Task: estimate the r2SCAN+rVV10 result for BiZnAlS4 (P4/nnc).
Answer: shear modulus 27 GPa and Young's modulus (Y) 67 GPa

Q: What does r2SCAN give for PtB (P-3m1)?
A: The shear modulus is 69 GPa and the Young's modulus (Y) is 186 GPa.

Q: What does r2SCAN give for Ba2Ti3Nb5O12 (P4mm)?
A: The shear modulus is 109 GPa and the Young's modulus (Y) is 275 GPa.

Task: estimate the r2SCAN+rVV10 result for ZrOsTe (F-43m).
Answer: shear modulus 75 GPa and Young's modulus (Y) 195 GPa

Q: What does r2SCAN+rVV10 give for Cu2TiTe3 (Imm2)?
A: The shear modulus is 19 GPa and the Young's modulus (Y) is 47 GPa.

Task: estimate the r2SCAN result for Ca3MgNi8O16 (Pm).
Answer: shear modulus 60 GPa and Young's modulus (Y) 163 GPa

Task: estimate the r2SCAN+rVV10 result for KNaSrHgSbAs (Pmc21).
Answer: shear modulus 21 GPa and Young's modulus (Y) 50 GPa

Task: estimate the r2SCAN+rVV10 result for Rb2ErCl5 (Pnma).
Answer: shear modulus 10 GPa and Young's modulus (Y) 27 GPa

Q: What does PBEsol give for La6YCd (Fm-3m)?
A: The shear modulus is 21 GPa and the Young's modulus (Y) is 52 GPa.

Q: What does PBEsol give for HfTaGe2As2 (P4mm)?
A: The shear modulus is 91 GPa and the Young's modulus (Y) is 224 GPa.

Task: estimate the r2SCAN result for Li2Si2O5 (Ccc2).
Answer: shear modulus 53 GPa and Young's modulus (Y) 130 GPa
Experimentally, Li2Si2O5 (Ccc2) has a Young's modulus of 122 GPa (polycrystal, 295 K, ultrasonic resonance). Experimentally, Li2Si2O5 (amorphous) has a shear modulus of 30 GPa.

Task: estimate the r2SCAN result for LiIn4AlS8 (F-43m).
Answer: shear modulus 27 GPa and Young's modulus (Y) 72 GPa

Q: What does r2SCAN give for Cu4CdSn (P63mc)?
A: The shear modulus is 35 GPa and the Young's modulus (Y) is 95 GPa.

Task: estimate the r2SCAN result for Sr3AgHBrF3 (Pmmn).
Answer: shear modulus 22 GPa and Young's modulus (Y) 57 GPa

Q: What does r2SCAN+rVV10 give for SiAsPS6 (Cc)?
A: The shear modulus is 14 GPa and the Young's modulus (Y) is 36 GPa.

Q: What does r2SCAN+rVV10 give for KTl2AlF6 (Fm-3m)?
A: The shear modulus is 9 GPa and the Young's modulus (Y) is 25 GPa.

Task: estimate the r2SCAN+U result for MnF2 (Pca2_1).
Answer: shear modulus 39 GPa and Young's modulus (Y) 103 GPa
As measured, MnF2 (rutile, P42/mnm) has a shear modulus of 30.8 GPa (298 K, Hill average from single-crystal elastic constants, ultrasonic pulse).

Q: What does r2SCAN+rVV10 give for SiTe (Cmc2_1)?
A: The shear modulus is 19 GPa and the Young's modulus (Y) is 46 GPa.

Task: estimate the r2SCAN+U result for Lu3Cu6ScIn2O12 (P-31m).
Answer: shear modulus 39 GPa and Young's modulus (Y) 107 GPa

Q: What does r2SCAN+rVV10 give for Ag2Hg (Immm)?
A: The shear modulus is 22 GPa and the Young's modulus (Y) is 62 GPa.

Q: What does r2SCAN give for MgAl2SiP4 (Pmc2_1)?
A: The shear modulus is 44 GPa and the Young's modulus (Y) is 113 GPa.

Task: estimate the r2SCAN result for LiBe11NbO13 (P3m1).
Answer: shear modulus 155 GPa and Young's modulus (Y) 374 GPa

Q: What does r2SCAN+rVV10 give for CsHgBr3 (Pm-3m)?
A: The shear modulus is 12 GPa and the Young's modulus (Y) is 31 GPa.

Task: estimate the r2SCAN result for Hf3Se (Cmcm).
Answer: shear modulus 51 GPa and Young's modulus (Y) 134 GPa

Task: estimate the r2SCAN result for KBaHfNbO6 (F-43m).
Answer: shear modulus 113 GPa and Young's modulus (Y) 281 GPa

Q: What does r2SCAN+U give for Ca2ZnFeSi4O12 (C2)?
A: The shear modulus is 48 GPa and the Young's modulus (Y) is 128 GPa.

Task: estimate the r2SCAN result for BaZnBr4 (Pnna).
Answer: shear modulus 9 GPa and Young's modulus (Y) 24 GPa

Task: estimate the r2SCAN+D4 result for HfPo (P4/nmm).
Answer: shear modulus 19 GPa and Young's modulus (Y) 50 GPa

Task: estimate the r2SCAN+rVV10 result for Lu2Pt2BiSb (I-42d).
Answer: shear modulus 54 GPa and Young's modulus (Y) 139 GPa

Q: What does r2SCAN give for Ga6GeAs4Te5 (Imm2)?
A: The shear modulus is 29 GPa and the Young's modulus (Y) is 72 GPa.

Task: estimate the r2SCAN result for V2SiO5 (P-1).
Answer: shear modulus 86 GPa and Young's modulus (Y) 219 GPa

Task: estimate the r2SCAN result for half-Heusler YAuSn (F-43m).
Answer: shear modulus 46 GPa and Young's modulus (Y) 117 GPa